DFT results

At the PBE level, Si₃C₂Ge (I4̄m2) shows a formation energy from the elements of 0.17 eV per atom.
According to PBE+D3(BJ), Hf₂Sn₂S₃Se₅ (Cm) has a formation energy from the elements of -0.94 eV per atom.
Experiment gives GeS2 (phase not stated) a formation enthalpy of -125.4 kJ/mol (298 K). According to r2SCAN, germanium disulfide (GeS₂) (P3₂21) (remark: doubtful: it includes the strain energy of another functional's geometry) has a formation energy from the elements of -0.33 eV per atom.
According to r2SCAN, Al₅SbP₃As (P1) (remark: doubtful: it includes the strain energy of another functional's geometry) has a formation energy from the elements of -0.59 eV per atom.
At the MACE-MPA-0 (machine-learned potential) level, TaTiSi₂ (Cmmm) shows a formation energy from the elements of -0.38 eV per atom.
At the PET-MAD-S 1.6+D3(BJ) (machine-learned potential) level, a nanosheet of BiSbSeTe₂ (R3m) (thickness 1 layer) shows a formation energy from the elements of -0.19 eV per atom.
According to SevenNet-0 (machine-learned potential), KMg₄AsO₃ (P6̄m2) has a formation energy from the elements of -1.69 eV per atom.
When MgH2O2 (P-3m1) is measured, the formation enthalpy is -924.8 kJ/mol (298.15 K, assessed experimental reference value). According to MACE-MPA-0+D3(BJ) (machine-learned potential), brucite MgH2O2 (P-3m1) has a formation energy from the elements of -1.95 eV per atom.
At the PBE level, TaSiC2 (P3m1) shows a formation energy from the elements of 0.09 eV per atom.
According to PBE, CsRbGe₂Cl₆ (Pm) (remark: doubtful: it includes the strain energy of another functional's geometry) has a formation energy from the elements of -1.35 eV per atom.
According to PBE, iridium ditelluride (IrTe₂) (P3̄m1) has a formation energy from the elements of -0.26 eV per atom.
According to WC, BaLa₂HfO₆ (P2₁/c) (remark: doubtful: it includes the strain energy of another functional's geometry) has a formation energy from the elements of -3.42 eV per atom.
According to MACE-MPA-0 (machine-learned potential), CaZn2Sb2 (P-3m1) has a formation energy from the elements of -0.46 eV per atom.
At the LDA level, CdHgSSe (P3m1) shows a formation energy from the elements of -0.40 eV per atom.
According to PET-OMAD-S (machine-learned potential), disilicon carbide (Si₂C) (Fd3̄m) has a formation energy from the elements of 0.55 eV per atom.
According to MACE-MPA-0 (machine-learned potential), AlIn₃Ga₄As₈ (R3m) has a formation energy from the elements of -0.30 eV per atom.
According to LDA, a nanosheet of epsilon-indium monoselenide (P6̄m2) (thickness 1 layer) (remark: doubtful: it includes the strain energy of another functional's geometry) has a formation energy from the elements of -0.43 eV per atom.
At the PBEsol level, Co3Sn2S2 (R-3m) shows a formation energy from the elements of -0.46 eV per atom.
Experimentally, YAlO3 (perovskite, Pnma) has a formation enthalpy of -1813.4 kJ/mol (298 K). At the r2SCAN level, yttrium orthoaluminate (YAlO₃) (R3̄c) shows a formation energy from the elements of -3.68 eV per atom.
According to PBEsol, NaBiSe₂ (R3m) has a formation energy from the elements of -0.51 eV per atom.
According to PBEsol, CoPtGeSi (Pmn2₁) has a formation energy from the elements of -0.53 eV per atom.
At the r2SCAN level, a sheet of gamma-GaSe (R3m) (1 layer) (remark: doubtful: it includes the strain energy of another functional's geometry) shows a formation energy from the elements of -0.68 eV per atom.
According to MACE-MPA-0 (machine-learned potential), Ru₄GeSi (Pmn2₁) has a formation energy from the elements of -0.24 eV per atom.
At the rev-vdW-DF2 level, In₂SeS (R3m) (remark: doubtful: it includes the strain energy of another functional's geometry) shows a formation energy from the elements of -0.53 eV per atom.
In experiments on ThN (Fm-3m), the formation enthalpy is -391.2 kJ/mol (298 K). According to LDA, rock-salt thorium mononitride (Fm3̄m) has a formation energy from the elements of -1.91 eV per atom.
According to PET-OMAD-S (machine-learned potential), Ge₂HfSi₃N₈ (Pm) has a formation energy from the elements of -0.86 eV per atom.
At the r2SCAN level, Pt₆SiGe₃ (C2/m) (remark: doubtful: it includes the strain energy of another functional's geometry) shows a formation energy from the elements of -0.49 eV per atom.
At the r2SCAN+SOC level, IrPtGeSi (Pmc2₁) (remark: doubtful: it includes the strain energy of another functional's geometry) shows a formation energy from the elements of -0.56 eV per atom.
According to MACE-MPA-0 (machine-learned potential), Ti₂Ta₃Nb₂C₇ (R3m) has a formation energy from the elements of -0.71 eV per atom.
At the SCAN level, TiNiSi2 (P4/mmm) (remark: doubtful: it includes the strain energy of another functional's geometry) shows a formation energy from the elements of -0.46 eV per atom.
At the LDA level, a nanosheet of Sn₂Se₃S shows a formation energy from the elements of -0.32 eV per atom.
When SrSi (Cmcm) is measured, the formation enthalpy is -103.4 kJ/mol (powder, 298 K, Knudsen effusion mass spectrometry and weight loss). At the PBE+rVV10L level, CrB-type strontium monosilicide (remark: doubtful: it includes the strain energy of another functional's geometry) shows a formation energy from the elements of -0.49 eV per atom.